DFT results

[MACE-MPA-0 (machine-learned potential)] Sb3Te4 [P63/m, No. 176]: volume = 34.7 Å³ per atom
[DFT (PBEsol)] TiCoBi [F-43m, No. 216]: direction-averaged hole mass mh (harmonic mean) = 0.667 m_0, G_Hill = 59.84 GPa, E_VRH = 156.8 GPa, stiffness matrix element C11 = 247.1 GPa, stiffness matrix element C12 = 83.28 GPa
[DFT (PBEsol)] magnesium arsenide [P-3m1, No. 164], with the lattice vectors of Mg3Sb2 (remark: doubtful: the gap is so narrow that the bands may be crossed or inverted): theoretical direct band gap = 0.039 eV; vs measured: unstrained Mg3As2 (cubic, Ia-3): band gap = 2.6 eV
[DFT (PBE)] ScH2F [P4/mmm, No. 123] (remark: without LO-TO splitting): highest-frequency Γ mode without LO–TO splitting = 1425 cm^-1
[DFT (PBE)] ordered Na2AgSb0.5As0.5 [Amm2, No. 38]: cell parameter a = 5.750 Å, lattice parameter b = 9.130 Å, c-axis lattice parameter = 7.662 Å, density ρ = 4.164 g/cc, mean NN distance = 2.867 Å
[DFT (r2SCAN)] HfWO5 [I4mm, No. 107], with the lattice vectors of VWO5: theoretical direct band gap = 2.131 eV
[DFT (PBEsol)] PbSiSb2 [P3m1, No. 156], with the lattice vectors of PbSiBi2: mean NN distance = 2.778 Å, mean Sb-site bond distance (CN = 8) = 3.299 Å
[DFT (PBE)] LaNiAuTl4 [Pnma]: cell parameter a = 19.54 Å, lattice parameter b = 4.713 Å, c-axis lattice parameter = 7.400 Å
[MACE-MPA-0 (machine-learned potential)] scandium tellurate [R-3, No. 148]: G_Hill = 38.03 GPa, E_VRH = 88.44 GPa, stiffness matrix element C11 = 99.50 GPa, stiffness matrix element C12 = 36.43 GPa, stiffness matrix element C13 = -10.37 GPa, stiffness matrix element C33 = 163.7 GPa
[DFT (LDA)] SbBN2 [R3m, No. 160], biaxial ε∥ = -2.4%, (0001) plane: D(E) averaged from about 0.2 eV below to about 0.2 eV above EF = 0.201 states/eV per atom, average electron speed at the Fermi level = 5.573 10⁵ m/s, strain-induced change in total energy = 21.03 meV per atom, avg. in-plane stress (+ = tension) = -14.20 GPa
[DFT (LDA)] Co3PtSiGe [Pm, No. 6]: net spin moment = 0.19 Bohr magnetons per atom
[DFT (PBE)] YPbPS [P4/mmm, No. 123], biaxial ε∥ = -1.2%, (001) plane (remark: doubtful): D(E) averaged from about 0.2 eV below to about 0.2 eV above EF = 0.050 states/eV per atom
[DFT (PBEsol)] ordered Ba0.5Sr0.5ZrO3 [P4/mmm, No. 123]: density ρ = 5.798 g/cc, mean NN distance = 2.244 Å, cell parameter a = 4.162 Å, c-axis lattice parameter = 8.323 Å, min. NN distance for Zr = 2.054 Å
[DFT (PBEsol)] MnFePdNi5 [P4/mmm, No. 123]: cell parameter a = 3.578 Å, c-axis lattice parameter = 7.083 Å, density ρ = 9.352 g/cc, mean NN distance = 2.497 Å, minimum distance from Mn to its nearest neighbors = 2.486 Å, maximum first-shell Mn–neighbour separation r_max = 2.530 Å
[PBE+D3(BJ)] ZnTe [F-43m]: volume = 28.2 Å³ per atom; vs measured: volume = 28.22 Å³/atom (diffraction)
[DFT (PBE)] Sr3CoC7 [Cmcm, No. 63]: E_form = 0.27 eV atom⁻¹